Computed values

Li2TeCl6 in P-31m | hybrid DFT (HSE06) | computed smallest direct gap: 3.32 eV
kyawthuite (BiSbO4) in C2/c | hybrid DFT (HSE06) | computed smallest direct gap: 4.42 eV
Sr2Sb2O3Se2 in C2 | hybrid DFT (HSE06) | computed smallest direct gap: 2.10 eV
VFeRb2O5 in P212121 | DFT (r2SCAN) | computed smallest direct gap: 2.61 eV
Cs2TeI4Br2 in I4/mmm | hybrid DFT (HSE06) | computed smallest direct gap: 2.29 eV
RbI in I4/m | hybrid DFT (HSE06) | computed smallest direct gap: 4.67 eV; vs expt.: RbI (rocksalt, Fm-3m): band gap 6.1 eV
Cs2LuAuBr6 in Fm-3m | hybrid DFT (HSE06) | computed smallest direct gap: 3.21 eV | volumetric mass density: 5.22 g/cm^3 | decomposition energy ΔE_d (compound minus competing phases): 88 meV per atom
PaTlK2Te4 in I-42m | hybrid DFT (HSE06) | computed smallest direct gap: 1.36 eV
HgCuSCl in P2/m | hybrid DFT (HSE06) | computed smallest direct gap: 1.64 eV
Be2NaCsF6 in I4/mmm | DFT (r2SCAN) | computed smallest direct gap: 7.48 eV
NiCs2P2 in Cmcm | hybrid DFT (HSE06) | computed smallest direct gap: 1.98 eV
PdMnO3 in Fddd | r²SCAN+U | computed smallest direct gap: 0.21 eV